First-principles data

[r²SCAN] Rb2HgF4 [I4/mmm]: volume = 20.6 Å³/atom
[HSE06+D3] HOF [P2_12_12_1, No. 19]: volume = 11.1 Å³/atom
[r2SCAN+rVV10] NiAs-type chromium(II) telluride [P6_3/mmc, No. 194]: volume = 23.4 Å³/atom; vs lab value: volume 21.31 Å³/atom (diffraction)
[r²SCAN] RuBe2 [P-62m, No. 189]: volume = 10.5 Å³/atom
[r2SCAN+rVV10] K3Re2P4 [Cm, No. 8]: volume = 28.6 Å³/atom
[r²SCAN] Cs2PbGeCl6 [Pc, No. 7]: volume = 33.5 Å³/atom
[r²SCAN] calcium tetrafluoroberyllate (CaBeF4) [I4_1/amd, No. 141]: volume = 12.0 Å³/atom
[r2SCAN+rVV10] La2IrI [P-3m1, No. 164]: volume = 32.0 Å³/atom
[r2SCAN+rVV10] RbICl4 [C2/c, No. 15]: volume = 30.5 Å³/atom
[r²SCAN] hexagonal YPdAl [P-62m]: volume = 19.9 Å³/atom
[r²SCAN] chalcopyrite cadmium silicon diarsenide: volume = 23.9 Å³/atom
[r²SCAN] sodium lanthanum disulfide (NaLaS2) [Fd-3m, No. 227]: volume = 25.8 Å³/atom